Simulation summary

- Sc4AsS3 in Cmmm: DFT (r2SCAN) mean atomic volume 18.4 Å^3/atom
- C15 HfFe2 in Fd-3m: DFT (r2SCAN) mean atomic volume 14.4 Å^3/atom
- Ca3Ni4Sn4 in I-43m: DFT (r2SCAN) mean atomic volume 20.9 Å^3/atom
- PdSi64 in P-43m: DFT (r2SCAN) mean atomic volume 20.0 Å^3/atom
- NaPd2In4 in P4/mmm: DFT (r2SCAN) mean atomic volume 20.5 Å^3/atom
- Mn2FeTaO6 in R3: r2SCAN+U mean atomic volume 11.3 Å^3/atom
- Ba2O in R-3m, spin-restricted: hybrid DFT (HSE06) mean atomic volume 33.2 Å^3/atom
- SrAu5Zn in I-4m2: DFT (r2SCAN) mean atomic volume 19.6 Å^3/atom
- MgInGaO4 in P4122: DFT (r2SCAN) mean atomic volume 11.2 Å^3/atom
- AgGa3As2Se2 in P-4m2: hybrid DFT (HSE06) mean atomic volume 24.1 Å^3/atom
- Cs3Au4 in Immm: DFT (r2SCAN) mean atomic volume 37.0 Å^3/atom
- La4Si3 in I-43d: hybrid DFT (HSE06) mean atomic volume 29.0 Å^3/atom
- C10N2SeF6 in P21: r2SCAN+rVV10 mean atomic volume 12.0 Å^3/atom
- HgZn3Te4 in Pmn21: DFT (r2SCAN) mean atomic volume 30.1 Å^3/atom
- Al2S3 (aluminium sulfide) in I41md: hybrid DFT (HSE06) mean atomic volume 24.2 Å^3/atom
- YMgCu4 in F-43m: DFT (r2SCAN) mean atomic volume 15.3 Å^3/atom
- Cd2GeO4 (cadmium orthogermanate) in Pnma: hybrid DFT (HSE06) mean atomic volume 16.6 Å^3/atom
- Sc2CoIn in P4/mmm: r2SCAN+rVV10 mean atomic volume 18.9 Å^3/atom
- Hf3TiIn2C2 in P3m1: DFT (r2SCAN) mean atomic volume 17.0 Å^3/atom
- TiWB in Cmcm: DFT (r2SCAN) mean atomic volume 12.3 Å^3/atom
- BaGaGe in P63/mmc: rev-vdW-DF2 mean atomic volume 27.8 Å^3/atom
- AlAsO3 (aluminum arsenite) in Pnma: r2SCAN+rVV10 mean atomic volume 9.8 Å^3/atom
- Tm2RuZn3 in R-3m: DFT (r2SCAN) mean atomic volume 17.5 Å^3/atom
- pyrochlore Ca2Ru2O7: DFT (r2SCAN) mean atomic volume 12.1 Å^3/atom
- Na4CdP2 in R-3m: hybrid DFT (HSE06) mean atomic volume 26.6 Å^3/atom
- Ag2MgMnO4 in P2/c: DFT (r2SCAN) mean atomic volume 11.8 Å^3/atom
- corundum-type indium(III) oxide: r2SCANh mean atomic volume 12.6 Å^3/atom; vs experiment: volume = 12.61 Å³/atom (diffraction)
- ZrSnSe4 in Imm2: r2SCAN+rVV10 mean atomic volume 26.5 Å^3/atom
- Zr3NbC4 in Cmmm: DFT (r2SCAN) mean atomic volume 12.6 Å^3/atom
- PbBeGeO4 in P63: DFT (r2SCAN) mean atomic volume 13.6 Å^3/atom
- tetragonal ZrOS in P4/nmm: r2SCAN+rVV10 mean atomic volume 13.7 Å^3/atom; vs experiment: ZrOS (P213): volume = 15.40 Å³/atom (diffraction)
- Sc3SnB in Pm-3m: DFT (r2SCAN) mean atomic volume 20.1 Å^3/atom; vs experiment: volume = 19.10 Å³/atom (diffraction)